DFT results

SnSeO₄ (Pnma, No. 62) was studied in MACE-MPA-0 (machine-learned potential), where its mean atomic volume equals 17.0 A^3/atom.
LiNi3Cu3Sn (Amm2) was studied in AM05, where its mean atomic volume equals 12.1 A^3/atom.
rubidium hexafluoroantimonate (R3̄, No. 148) was studied in r2SCAN meta-GGA, where its mean atomic volume equals 16.1 A^3/atom.
HfZrN (Pm, No. 6) (biaxial ε∥ = -1.5%, (001) plane) was studied in DFT (PBEsol), where its mean atomic volume equals 15.3 A^3/atom.
Within DFT (PBE), Sr₂Ti₂Sb₂OF₂ (I4/mmm, No. 139) (biaxial ε∥ = +1.5%, (001) plane) is found to have a mean atomic volume of 20.3 A^3/atom.
YAlO3 (Imma) was studied in DFT (PBEsol), where its mean atomic volume equals 10.1 A^3/atom. When YAlO3 (P63/mmc) is measured, the volume is 12.34 Å³/atom (diffraction).
Mo₂S₃Te (P3m1, No. 156) was studied in PET-OMat-S+D3(BJ) (machine-learned potential), where its mean atomic volume equals 18.9 A^3/atom.
Cd₂SSe (R3̄m, No. 166) was studied in CHGNet 0.3.0 (machine-learned potential), where its mean atomic volume equals 22.4 A^3/atom.
Within DFT (PBE), YFeB₂ (Pnma, No. 62) is found to have a mean atomic volume of 11.6 A^3/atom.
Within DFT-LDA, SnPtSSe₃ (Pm, No. 6) is found to have a mean atomic volume of 21.2 A^3/atom.
Within DFT (PBEsol), Ba₃SrZr₂Nb₂O₁₂ (I4mm, No. 107) (+1% [001] uniaxial strain) is found to have a mean atomic volume of 14.0 A^3/atom.
CsCl-type nickel monoaluminide (+3.6% [001] uniaxial strain) was studied in MACE-MPA-0 (machine-learned potential), where its mean atomic volume equals 12.1 A^3/atom. Measurements on unstrained NiAl (Pm-3m) find a volume of 11.96 Å³/atom (diffraction).
Within PET-OMat-S (machine-learned potential), AgCuTa2O6 (R32) (-0.5% uniaxial strain along [0001]) is found to have a mean atomic volume of 11.8 A^3/atom.
Ga₄As₃Bi (Pmm2, No. 25) (biaxial ε∥ = -1.5%, (001) plane) was studied in GFN1-xTB (tight binding), where its mean atomic volume equals 26.8 A^3/atom.
SnGeSe₂ (R3̄m, No. 166) was studied in DFT-LDA, where its mean atomic volume equals 24.1 A^3/atom.
Within DFT (PBEsol), Bi₂RuFeO₆ (R3, No. 146) (biaxial ε∥ = -1%, (0001) plane) is found to have a mean atomic volume of 12.1 A^3/atom.